Simulation summary

compound	symmetry	case	theory	remark	result	measured
CuInAl3GaS8	R3m	-	SevenNet-0 (machine-learned potential)	-	isotropic shear modulus μ (Hill approximation) 29.00 GPa; aggregate Young's modulus Y (VRH) 77.83 GPa; elastic modulus C<sub>11</sub> 133.2 GPa; elastic modulus C<sub>12</sub> 58.63 GPa; elastic modulus C<sub>13</sub> 51.58 GPa; elastic modulus C<sub>33</sub> 148.9 GPa	-
Be<sub>2</sub>HgCd<sub>2</sub>S<sub>5</sub>	R3m	-	RS-DDH	-	theoretical lowest direct band-gap energy E<sub>dir</sub> 2.206 eV	-
AlB2Sb3	P3m1	-	PET-MAD-S 1.6 (machine-learned potential)	without LO-TO splitting	highest Γ-point phonon frequency 590 cm^-1	-
rutile IrO<sub>2</sub>	-	+3% uniaxial strain along [001]	GGA-PBEsol	-	volume 10.6 Å³/atom	unstrained IrO2 (P42/mnm): volume 10.68 Å³/atom (diffraction)
Ni<sub>5</sub>Nb	Cmmm	-	mBEEF	-	volume 11.4 Å³/atom	-
Ga<sub>2</sub>AuLa<sub>3</sub>	P4/mmm	-	r²SCAN	-	E<sub>f</sub> -0.69 eV/atom	-
Zn<sub>3</sub>MgCsP<sub>3</sub>	Pmm2	-	r²SCAN	-	lowest optical phonon frequency at Γ (imaginary shown as negative) 48.64 cm^-1	-
In<sub>2</sub>NP	P3m1	at 1.5 GPa	PET-OMAD-S (machine-learned potential)	without LO-TO splitting	highest Γ-point phonon frequency 532 cm^-1	-
Pd5Sn	R32	-	RPA@r2SCAN	-	E<sub>f</sub> -0.40 eV/atom	-
Cd<sub>6</sub>Se<sub>2</sub>Te<sub>3</sub>S	C2	-	GGA-PBEsol	-	mass density 7.073 g/cm3; average distance from each atom to its closest neighbor 2.738 Å; lattice constant a 7.086 Å; b 12.41 Å; c-axis lattice parameter 7.092 Å; conventional unit-cell parameter β 110.1 deg	-
InNaCs<sub>2</sub>I<sub>4</sub>	P2/m	+3% biaxial strain in the (001) plane, other dimensions held	GGA-PBEsol	without LO-TO splitting	highest Γ-point phonon frequency 98 cm^-1	-
HfPtPdCu	I-4m2	-	optB88-vdW	-	near-Fermi-level density of states (DOS, window half-width ≈ 0.2 eV) 0.382 states/eV per atom; average band velocity magnitude at E<sub>F</sub> 5.385 10⁵ m/s	-
Au4InSn3	Pmm2	-	PET-MAD-S 1.6 (machine-learned potential)	-	volume 22.8 Å³/atom	-
Al<sub>3</sub>Rh<sub>2</sub>Nb	P4/mmm	-	PET-OMat-S (machine-learned potential)	-	volume 14.6 Å³/atom	-
ZnCu<sub>2</sub>I<sub>2</sub>Cl<sub>2</sub>	Cmm2	-	GGA-PBEsol	-	direction-averaged hole mass m<sub>h</sub> (harmonic mean) 0.709 m_0; isotropic shear modulus μ (Hill approximation) 13.05 GPa; aggregate Young's modulus Y (VRH) 34.21 GPa; max. Γ phonon freq. (computed cell) 263.6 cm^-1; formation energy referenced to the P-42m phases of Cu<sub>2</sub>ZnI<sub>4</sub> and Cu<sub>2</sub>ZnCl<sub>4</sub> 14.89 meV/atom; Poisson's ratio (Hill) 0.310	-
Sn2Si7C	R3m	+0.75% biaxial strain in the (0001) plane	HSE06	-	near-Fermi-level density of states (DOS, window half-width ≈ 0.2 eV) 0.037 states/eV per atom; E<sub>strain</sub> 1.455 meV/atom; mean in-plane normal stress in the tension-positive convention 1.524 GPa	-
Pb<sub>4</sub>Cr	Im-3m	-	MACE-MPA-0 (machine-learned potential)	not the ground state	bulk modulus B 31 GPa	-
FeSi	P6/mmm	-	r2SCAN+rVV10	-	net magnetization 0.69 Bohr magnetons per atom	FeSi (phase not stated): saturation moment per atom 0.1 μB (5 K, disordered alloy, per Fe atom, magnetisation measurements)
TaSrP<sub>2</sub>O<sub>8</sub>	C2/m	-2% biaxial strain in the (001) plane	r²SCAN	-	lowest optical phonon frequency at Γ (imaginary shown as negative) 10.14 cm^-1	-
ordered Cs<sub>0.4</sub>Li<sub>0.6</sub>At	C2/m	-	GGA-PBEsol	-	lowest optical phonon frequency at Γ (imaginary shown as negative) 22.93 cm^-1	-
BiScSb<sub>2</sub>Te<sub>6</sub>	R3m	-	LDA	-	E<sub>f</sub> -0.42 eV/atom	-
SrGeS<sub>2</sub>	R-3m	-	HSE06	-	theoretical lowest direct band-gap energy E<sub>dir</sub> 2.353 eV	-
Zn2Al2Se3Te2	P-3m1	-	vdW-DF3-opt2	-	volume 25.1 Å³/atom	-
In<sub>8</sub>PAs<sub>3</sub>Sb<sub>4</sub>	R3m	-	HISS+SOC	-	theoretical bandgap energy 0.00 eV	-
ZrTiGe2Si2	C2	-	WC	-	near-Fermi-level density of states (DOS, window half-width ≈ 0.2 eV) 0.363 states/eV per atom	-
Rb2Ra2O3	C2/m	-	r2SCAN+D4	-	theoretical bandgap energy 0.88 eV	-
GaRh<sub>7</sub>	Fm-3m	-	HSEsol	-	theoretical bandgap energy 0.00 eV	-
CdHg3S4	I-42m	-	r²SCAN	-	mass density 6.759 g/cm3; average distance from each atom to its closest neighbor 2.553 Å; lattice constant a 5.915 Å; c-axis lattice parameter 11.83 Å; mean distance d<sub>avg</sub> of the 4 nearest atoms from the Cd site 2.545 Å	-
AlSb3S2Se4	Cm	-	DD-r2SCANH+SOC	-	theoretical bandgap energy 2.18 eV	-
L12 FePt3	Pm-3m	+1.6% biaxial strain in the (001) plane	HSE06	not the ground state	lowest optical phonon frequency at Γ (imaginary shown as negative) 104.8 cm^-1	-
V<sub>3</sub>Se<sub>2</sub>	I4/mmm	-	optB88-vdW	-	theoretical bandgap energy 0.00 eV	-
NiMgO<sub>2</sub>	P4/mmm	-	BLYP	-	volume 9.7 Å³/atom	-